Ba3Bi2O6 (space group P-1) / r²SCAN / G: 20.0 GPa / tensile modulus: 51.1 GPa / Poisson ratio (ν): 0.28 / crystallographic density Dx: 6.66 g/cm^3 / bulk modulus: 37.4 GPa / universal anisotropic index: 1.0
TaNi5Cu2 (space group I4/mmm) / r²SCAN / G: 87.6 GPa / tensile modulus: 231 GPa / Poisson ratio (ν): 0.32 / crystallographic density Dx: 10.9 g/cm^3 / bulk modulus: 213 GPa / universal anisotropic index: 0.86
V2W4Mo3 (space group P-3m1) / r²SCAN / G: 124 GPa / tensile modulus: 324 GPa / Poisson ratio (ν): 0.31 / crystallographic density Dx: 13.7 g/cm^3 / bulk modulus: 279 GPa / universal anisotropic index: 0.19
Y2NbIr3 (space group P6_3/mmc) / r²SCAN / G: 66.6 GPa / tensile modulus: 178 GPa / Poisson ratio (ν): 0.34 / crystallographic density Dx: 12.5 g/cm^3 / bulk modulus: 184 GPa / universal anisotropic index: 1.0
YFeSbO6 (space group P312) / r2SCAN+U / G: 68.8 GPa / tensile modulus: 179 GPa / Poisson ratio (ν): 0.30 / crystallographic density Dx: 5.41 g/cm^3 / bulk modulus: 147 GPa / universal anisotropic index: 0.61
ZrNb5C5 (space group C2/m) / r²SCAN / G: 166 GPa / tensile modulus: 409 GPa / Poisson ratio (ν): 0.24 / crystallographic density Dx: 7.47 g/cm^3 / bulk modulus: 259 GPa / universal anisotropic index: 0.17
HfIn (space group P4/mmm) / r²SCAN / G: 60.1 GPa / tensile modulus: 152 GPa / Poisson ratio (ν): 0.26 / crystallographic density Dx: 11.4 g/cm^3 / bulk modulus: 107 GPa / universal anisotropic index: 0.56
CaMnIrSi2 (space group I-4m2) / r²SCAN / G: 81.2 GPa / tensile modulus: 200 GPa / Poisson ratio (ν): 0.23 / crystallographic density Dx: 6.90 g/cm^3 / bulk modulus: 124 GPa / universal anisotropic index: 0.07
Sc4NiPt3 (space group Pmmm) / r²SCAN / G: 46.2 GPa / tensile modulus: 125 GPa / Poisson ratio (ν): 0.35 / crystallographic density Dx: 9.92 g/cm^3 / bulk modulus: 141 GPa / universal anisotropic index: 0.26
Ca2CuAl3 (space group P6_3/mmc) / r²SCAN / G: 48.4 GPa / tensile modulus: 116 GPa / Poisson ratio (ν): 0.20 / crystallographic density Dx: 3.12 g/cm^3 / bulk modulus: 64.1 GPa / universal anisotropic index: 0.02
Mg2Pt3O8 (space group C2/m) / r²SCAN / G: 53.0 GPa / tensile modulus: 141 GPa / Poisson ratio (ν): 0.33 / crystallographic density Dx: 8.37 g/cm^3 / bulk modulus: 127 GPa / universal anisotropic index: 1.7
C4H6NiO6 (space group P21/c) / r2SCAN+U+rVV10 / G: 16.7 GPa / tensile modulus: 37.4 GPa / Poisson ratio (ν): 0.12 / crystallographic density Dx: 2.38 g/cm^3 / bulk modulus: 11.4 GPa / universal anisotropic index: 5.7
Zr2AlGe (space group P21/m) / r²SCAN / G: 75.4 GPa / tensile modulus: 188 GPa / Poisson ratio (ν): 0.25 / crystallographic density Dx: 6.08 g/cm^3 / bulk modulus: 124 GPa / universal anisotropic index: 0.89
C15 NdPt2 / r²SCAN / G: 74.6 GPa / tensile modulus: 195 GPa / Poisson ratio (ν): 0.31 / crystallographic density Dx: 15.2 g/cm^3 / bulk modulus: 168 GPa / universal anisotropic index: 0.19
Nb3W4Cr (space group P4/mmm) / r²SCAN / G: 93.6 GPa / tensile modulus: 250 GPa / Poisson ratio (ν): 0.34 / crystallographic density Dx: 13.8 g/cm^3 / bulk modulus: 254 GPa / universal anisotropic index: 0.29
rubidium lanthanum tungstate (RbLaW2O8) (space group C2/m) / r²SCAN / G: 37.1 GPa / tensile modulus: 98.4 GPa / Poisson ratio (ν): 0.32 / crystallographic density Dx: 6.77 g/cm^3 / bulk modulus: 92.9 GPa / universal anisotropic index: 0.60
LaBiO2Te (space group I4mm) / r²SCAN / G: 17.3 GPa / tensile modulus: 48.0 GPa / Poisson ratio (ν): 0.39 / crystallographic density Dx: 7.90 g/cm^3 / bulk modulus: 69.7 GPa / universal anisotropic index: 22
FeNi3 (space group I4/mmm) / r²SCAN / G: 96.3 GPa / tensile modulus: 250 GPa / Poisson ratio (ν): 0.30 / crystallographic density Dx: 8.88 g/cm^3 / bulk modulus: 210 GPa / universal anisotropic index: 0.81
Sr2CuZn2 (space group C2/m) / r²SCAN / G: 14.2 GPa / tensile modulus: 37.3 GPa / Poisson ratio (ν): 0.32 / crystallographic density Dx: 4.61 g/cm^3 / bulk modulus: 33.1 GPa / universal anisotropic index: 0.28
SrCaZr2O6 (space group Cmmm) / r²SCAN / G: 96.9 GPa / tensile modulus: 242 GPa / Poisson ratio (ν): 0.25 / crystallographic density Dx: 4.96 g/cm^3 / bulk modulus: 156 GPa / universal anisotropic index: 0.22
Ni2PtSi (space group I4/mcm) / r²SCAN / G: 90.2 GPa / tensile modulus: 240 GPa / Poisson ratio (ν): 0.33 / crystallographic density Dx: 11.8 g/cm^3 / bulk modulus: 231 GPa / universal anisotropic index: 0.24
LuBiO4 (space group P2/c) / r²SCAN / G: 32.1 GPa / tensile modulus: 89.7 GPa / Poisson ratio (ν): 0.40 / crystallographic density Dx: 9.82 g/cm^3 / bulk modulus: 139 GPa / universal anisotropic index: 11
perovskite YTiO3 / r2SCAN+U / G: 76.4 GPa / tensile modulus: 202 GPa / Poisson ratio (ν): 0.32 / crystallographic density Dx: 5.28 g/cm^3 / bulk modulus: 185 GPa / universal anisotropic index: 0.17 [lab value: bulk modulus = 163 GPa (orthorhombic perovskite (GdFeO3 type), 295 K, synchrotron powder XRD in diamond-anvil cell)]
niobium(IV) oxide (NbO2) (space group P2_1/c) / r²SCAN / G: 82.0 GPa / tensile modulus: 212 GPa / Poisson ratio (ν): 0.29 / crystallographic density Dx: 5.72 g/cm^3 / bulk modulus: 166 GPa / universal anisotropic index: 0.65 [lab value: NbO2 (I41/a): density = 5.9 g/cm³ (single crystal, 293 K); NbO2 (distorted rutile (alpha), I41/a): bulk modulus = 230 GPa (powder, equation of state from x-ray diffraction); NbO2 (tetragonal, I41/a): shear modulus = 97.19 GPa (296 K, Hill average from single-crystal constants, ultrasonic pulse), Poisson's ratio = 0.318 (298 K, Hill average from single-crystal constants, ultrasonic pulse)]
C28H34CdN6O10 (space group P-1) / r2SCAN+rVV10 / G: 6.9 GPa / tensile modulus: 18.4 GPa / Poisson ratio (ν): 0.34 / crystallographic density Dx: 1.69 g/cm^3 / bulk modulus: 17.7 GPa / universal anisotropic index: 3.5
HfSnSe3 (space group P2_1/m) / r2SCAN+rVV10 / G: 16.3 GPa / tensile modulus: 41.7 GPa / Poisson ratio (ν): 0.28 / crystallographic density Dx: 6.61 g/cm^3 / bulk modulus: 28.4 GPa / universal anisotropic index: 2.4
YRhGa4Al (space group P4/mmm) / r²SCAN / G: 57.4 GPa / tensile modulus: 144 GPa / Poisson ratio (ν): 0.25 / crystallographic density Dx: 6.58 g/cm^3 / bulk modulus: 97.6 GPa / universal anisotropic index: 0.21
ScRuIn5 (space group P4/mmm) / r²SCAN / G: 37.5 GPa / tensile modulus: 97.7 GPa / Poisson ratio (ν): 0.30 / crystallographic density Dx: 7.82 g/cm^3 / bulk modulus: 82.8 GPa / universal anisotropic index: 0.27
KTlO (space group C2/m) / r²SCAN / G: 13.7 GPa / tensile modulus: 34.8 GPa / Poisson ratio (ν): 0.27 / crystallographic density Dx: 6.12 g/cm^3 / bulk modulus: 24.0 GPa / universal anisotropic index: 0.86
SrPbSiO4 (space group P2_12_12_1) / r²SCAN / G: 44.5 GPa / tensile modulus: 111 GPa / Poisson ratio (ν): 0.24 / crystallographic density Dx: 6.26 g/cm^3 / bulk modulus: 71.3 GPa / universal anisotropic index: 0.06
BaCaGa2 (space group P4/mmm) / r²SCAN / G: 21.5 GPa / tensile modulus: 53.4 GPa / Poisson ratio (ν): 0.24 / crystallographic density Dx: 4.56 g/cm^3 / bulk modulus: 34.1 GPa / universal anisotropic index: 1.5
FeSnSbO6 (space group P4_2nm) / r2SCAN+U / G: 102 GPa / tensile modulus: 264 GPa / Poisson ratio (ν): 0.29 / crystallographic density Dx: 6.34 g/cm^3 / bulk modulus: 205 GPa / universal anisotropic index: 1.4